DFT results

HISS+SOC gives the La5P4As(0 0 1) surface (space group Immm) (t_film = 10.6 Å) a calculated Eg of 0.00 eV. r2SCAN meta-GGA predicts that the HfZrAs2S2(1 0 0) surface (space group Imm2) (t_film = 7.1 Å) has a surface energy γ of 1.36 J m⁻². DFT (PBEsol) predicts that Se_{Te} in kotulskite (PdTe) (sublattice concentration 1/16) has an average DOS within approximately ±0.4 eV of the Fermi level of 0.497 states/eV per atom. r2SCAN meta-GGA gives the CrNi5(10-10) surface (space group P-62m) (t_film = 3.7 Å) a magnetic moment per atom of 1.18 μ_B/atom. MVS predicts that neutral Ga_{Al} (4-fold site) in Y2Zn4GaAl3 (space group P-4m2) (30-site supercell) has an average DOS within approximately ±0.4 eV of the Fermi level of 0.248 states/eV per atom. TM gives alpha′-Ag3In an average DOS within approximately ±0.4 eV of the Fermi level of 0.300 states/eV per atom. HSE06 hybrid DFT gives neutral V_{O} (site 4 of 4) in gasparite-(La) (LaAsO4) (24-site supercell) a mean radial displacement of the defect's first coordination shell (positive outward) of -0.221 Å and a largest host-atom relaxation distance of 0.245 Å. DFT (PBEsol) gives TaPt2Se3Te3 (space group Cm) a θD from the mean sound velocity of 165.8 K. r²SCAN+rVV10 gives Ti4CoAg3 (space group P4/mmm) an average DOS within approximately ±0.4 eV of the Fermi level of 0.921 states/eV per atom, a spin polarization near the Fermi level of 25.05 % and a highest spin moment of any atom of 1.335 μB. r²SCAN+SOC gives Sc4BiSb2 (space group I-42d) an average DOS within approximately ±0.4 eV of the Fermi level of 0.963 states/eV per atom. HISS gives the (010) surface of AgMnBr3 (space group C2/m) (12.2 Å film) (remark: doubtful: the result may have an error that comes from the set-up or the analysis) a highest spin moment of any atom of 4.702 μB. PET-OMat-S (machine-learned potential) predicts that the PtIn4(1 0 1) surface (space group P4/nbm) (t_film = 4.3 Å) has a surface energy γ of 0.51 J m⁻². DFT (PBEsol) predicts that the Y3Pt2PdIn2Sn(0 1 0) surface (space group Amm2) (t_film = 13.3 Å) has a WF of 3.60 eV. DFT (PBEsol) gives Ta_{Mg} in post-perovskite MgGeO3 (space group Cmcm) (sublattice concentration 1/6) a calculated largest spacing between adjacent energy levels near the Fermi level of 0.902 eV and a calculated E_gap (HOMO-LUMO) of 0.000 eV. In experiments on undoped MgGeO3 (Pbca), the optical gap is 5.68 eV (polycrystal, 295 K, diffuse reflectance). HISS predicts that the Pd2Au2Al(1 1 0) surface (space group I4/mmm) (t_film = 8.2 Å) has an average DOS within approximately ±0.2 eV of the Fermi level of 0.190 states/eV per atom. DFT (PBEsol) predicts that a neutral H interstitial in Au5Al (space group P-62m) (36-atom cell) has a largest host-atom relaxation distance of 0.266 Å.